Simulation summary

TaWMo2Si8 [#35], at 3 GPa by DFT-PBEsol => maximum distance from Si to its first-shell neighbors 2.640 Å, relative volume change -1.354 %
NaLiTa2O4 [#164], -0.8% biaxial strain in the (0001) plane by DFT-PBEsol => energy difference ΔE with respect to the unstrained lattice 2.098 meV/atom, ⟨σ∥⟩ (tension positive) -4.394 GPa
InAlAsSb [Pmm2], on the lattice of InAlPSb by DFT-PBEsol (remark: without LO-TO splitting) => highest Γ-point phonon frequency 342 cm-1
Sc2InYN4 [#123] by SevenNet-0 (machine-learned potential) => bulk modulus 180 GPa
RhRu2Al3 [P-3m1] by SevenNet-l3i5 (machine-learned potential) => atomic volume 13.5 Å3/atom
tetragonal scheelite BiVO4 [#88] by PBE+U => net magnetization 0.00 μB/atom
Hf3Mo3C2N4 [#164] by DFT-r2SCAN => atomic volume 11.4 Å3/atom
SrO, two-dimensional crystal by DFT-PBE => valence band maximum below the vacuum level 3.26 eV
Sb2Te3, two-dimensional crystal by PBE+D3 => valence band maximum below the vacuum level 4.90 eV
Fe2SiO4 [#42] by DFT (LDA) => atomic volume 10.8 Å3/atom [measured: Fe2SiO4 (Pnma): volume = 10.94 Å³/atom (153 K, diffraction)]
MgCeLuGe2 [Cmmm] by DFT-PBE => net magnetization 0.11 μB/atom
CuFe7C2 [#123] by DFT (LDA) => unit cell dimension a 5.192 Å, c-axis length 3.687 Å, ρ_calc 7.993 g cm⁻³, average nearest-neighbor distance ⟨dNN⟩ 1.985 Å, min. Fe–1NN distance 1.825 Å, maximum distance from Fe to its first-shell neighbors 2.602 Å
AuGaTe2 [R-3m] by PET-OMAD-S (machine-learned potential) => formation enthalpy -0.12 eV per atom
SiO2 [#182], -1.5% biaxial strain in the (11-20) plane by non-SCC DFTB (tight binding) => atomic volume 14.1 Å3/atom [measured: unstrained SiO2 (P3221): volume = 12.55 Å³/atom (diffraction)]
SbBN2 [#35], on the lattice of AlBN2 by rev-vdW-DF2 => density of electronic states g(E) within roughly 0.2 eV on either side of the Fermi level 0.267 states/eV per atom, average vF 3.959 10⁵ m/s
RbMnSb [#129] by DFT-PBEsol => atomic volume 29.7 Å3/atom [measured: volume = 31.60 Å³/atom (diffraction)]
anti-K2NiF4-type Ca4P2O, +0.75% biaxial strain in the (110) plane by rev-vdW-DF2 => atomic volume 21.9 Å3/atom
Ga2Al3Sb2As3 [#8] by DFT-PBEsol => mh* (harmonic average over directions) 0.103 m₀
Eu4CoSn [#216] by PBE+U => maximum local spin moment 6.860 Bohr magnetons
MoVS4 [#187] by rev-vdW-DF2 => density of electronic states g(E) within roughly 0.2 eV on either side of the Fermi level 0.335 states/eV per atom, spin polarization ratio near the Fermi energy -34.05 %, maximum local spin moment 0.671 Bohr magnetons
Ga3AlP4 [#25] by DFT-PBE (remark: doubtful) => electron effective mass m* 0.19 m₀
KScHf2O6 [#123] by DFT-PBE => formation enthalpy -2.98 eV per atom
Ti2V2Si3Ge [#6], +2.4% uniaxial strain along [100] by DFT-r2SCAN => unit cell dimension a 5.024 Å, unit-cell edge length b 3.622 Å, c-axis length 6.314 Å, ρ_calc 5.124 g cm⁻³, average nearest-neighbor distance ⟨dNN⟩ 2.473 Å, min. Ti–1NN distance 2.534 Å
Cu [Fm-3m] by DFT (LDA) => average vF 11.11 10⁵ m/s